[SevenNet-l3i5 (machine-learned potential)] intermetallic TiAl (space group No. 166): E_f = -0.29 eV atom⁻¹ [lab value: TiAl (P4/mmm): formation enthalpy -70.2 kJ/mol]